DFT (r2SCAN) gives Ga3 Rh2 in I4/mmm an average volume per atom of 14.0 Å3/atom. DFT (r2SCAN) predicts that Cu3 Pt1 Zn4 in Pmma has an average volume per atom of 13.0 Å3/atom. DFT (r2SCAN) predicts that Cu4 P3 Y1 in P4/nmm has an average volume per atom of 14.6 Å3/atom. DFT (r2SCAN) gives TiNbGaN in P-6m2 an average volume per atom of 13.4 Å3/atom. DFT (r2SCAN) gives Bi1 O3 Sm1 in C2/m an average volume per atom of 15.4 Å3/atom. r2SCAN+rVV10 predicts that C<sub>12</sub>H<sub>40</sub>As<sub>2</sub>Mn<sub>3</sub>N<sub>8</sub>S<sub>8</sub> in P-1 has an average volume per atom of 10.4 Å3/atom. r2SCAN+rVV10 predicts that Br1 Lu1 Po1 in Pmmn has an average volume per atom of 34.3 Å3/atom. DFT (r2SCAN) gives B1 La1 N2 in R-3c an average volume per atom of 13.0 Å3/atom. As measured, B1 La1 N2 (P-1) has a volume of 12.64 Å³/atom (diffraction). DFT (r2SCAN) gives Ag2 Sc1 Zn9 in R-3m an average volume per atom of 15.3 Å3/atom. r2SCAN+rVV10 gives Am1 Br1 O5 Te2 in I4/mmm an average volume per atom of 15.0 Å3/atom. r2SCAN+rVV10 gives C<sub>11</sub>H<sub>9</sub>N<sub>5</sub>O<sub>8</sub> in Cc an average volume per atom of 9.3 Å3/atom. DFT (r2SCAN) gives Ca2PdSn in Amm2 an average volume per atom of 27.7 Å3/atom. DFT (r2SCAN) predicts that Ge2 Mg1 Rh5 Y2 in P4/mbm has an average volume per atom of 17.0 Å3/atom. DFT (r2SCAN) predicts that Ac1 H1 Hg1 Mg1 in P4/nmm has an average volume per atom of 22.6 Å3/atom. DFT (r2SCAN) gives Hf1 Rh3 Zr2 in Immm an average volume per atom of 17.9 Å3/atom. DFT (r2SCAN) gives Bi1 F6 Rb1 Zn1 in P-31c an average volume per atom of 19.1 Å3/atom.